Compound & Symmetry & Case & Theory & Remark & Cell volume per atom [Å³ per atom] & experiment \\
\hline
In₆GaN₇ & R3 & uniaxial strain ε = -2.4% along [1-100] & r²SCAN & - & 15 & - \\
CsBe4As3 & P4/mmm & - & r²SCAN & - & 19 & - \\
stillwellite-type PbBPO₅ & - & under 1.5 GPa pressure & r²SCAN & - & 12 & PbBPO5 (P3121) at ambient pressure: volume = 11.55 Å³/atom (diffraction) \\
BiAlF₆ & R-3 & - & DFT-LDA & - & 13 & - \\
BiMoN3 & Ama2 & - & rSCAN & - & 16 & - \\
rhombohedral Bi₂Se₃ & - & uniaxial strain ε = +0.5% along [11-20] & PET-OMat-S+D3(BJ) (machine-learned potential) & - & 28 & unstrained Bi2Se3 (R-3m): volume = 28.38 Å³/atom (diffraction) \\
CdHg₄SeTe₄ & Imm2 & - & MACE-MPA-0 (machine-learned potential) & - & 36 & - \\
LiAg₂BiCl₆ & R3 & - & GGA-PBEsol & - & 24 & - \\
Sn₃Si₂ & Imma & - & AM05 & - & 29 & - \\
Cu₂SiTe₃ & Cm & Imm2 site ordering & PET-MAD-S 1.6 (machine-learned potential) & - & 26 & - \\
SiGe₇ & P-4m2 & uniaxial strain ε = +1.5% along [001] & MACE-MPA-0 (machine-learned potential) & - & 23 & - \\
CoAg2AuIn2 & P-4m2 & - & MACE-MPA-0 (machine-learned potential) & - & 19 & - \\
Ga4Al3N7 & R3m & - & r²SCAN & - & 9 & - \\
Ba₄Te₃S & Pm-3m & - & SCAN & - & 41 & - \\
LiOsF₆ & R-3 & - & GGA-PBEsol & doubtful: two programs disagree under PBEsol & 13 & - \\
SiSe₂ & Ibam & - & rev-vdW-DF2 & doubtful: it relaxed to a cell whose proportions differ from the given one's by over 8% & 28 & volume = 28.28 Å³/atom (diffraction) \\
Cu2ZnSiS4 & Pc & -1% uniaxial strain along [100] & r²SCAN & - & 18 & unstrained Cu2ZnSiS4 (Pmn21): volume = 18.26 Å³/atom (296 K, diffraction) \\
NiAl₂ & C2/m & -1.5% equibiaxial strain in (100) & GGA-PBEsol & - & 13 & - \\
CsTlVF₂Br₄ & I-4m2 & - & SevenNet-0 (machine-learned potential) & - & 32 & - \\
W5TaNi2 & P-4m2 & - & HSEsol & - & 15 & - \\
Ru₂Al₃ & I4/mmm & uniaxial strain ε = +0.75% along [100] & r²SCAN & - & 14 & - \\
Na₄Y₂ScInS₈ & C2/m & +1% equibiaxial strain in (100) & r²SCAN & - & 22 & - \\
In₄Ga₂N₃As₃ & P3m1 & - & r²SCAN & - & 20 & - \\
B2 VRu & - & initial structure: CsCl type & DFT-LDA & - & 13 & volume = 13.50 Å³/atom (diffraction) \\
Pd3Cu2In2 & R-3m & -0.5% biaxial strain in the (0001) plane & GGA-PBEsol & - & 15 & - \\
Sn₃GaN & Cmcm & - & HSE & - & 21 & - \\
NiZrO₃ & R-3 & - & GGA-PBEsol & - & 11 & - \\
Rb₂MgH₄ & I4/mmm & - & GGA-PBEsol & - & 17 & - \\
Ti6O & P-31m & -1.2% biaxial strain in the (11-20) plane & r²SCAN & - & 15 & unstrained Ti6O (P-31m): volume = 15.43 Å³/atom (diffraction) \\
Hf₂TiVO₈ & Pmmm & - & GGA-PBEsol & - & 11 & - \\
NaScTi₂O₆ & R3 & - & GGA-PBEsol & - & 11 & - \\
Zr₄NiCu & I422 & - & SevenNet-l3i5 (machine-learned potential) & - & 19 & - \\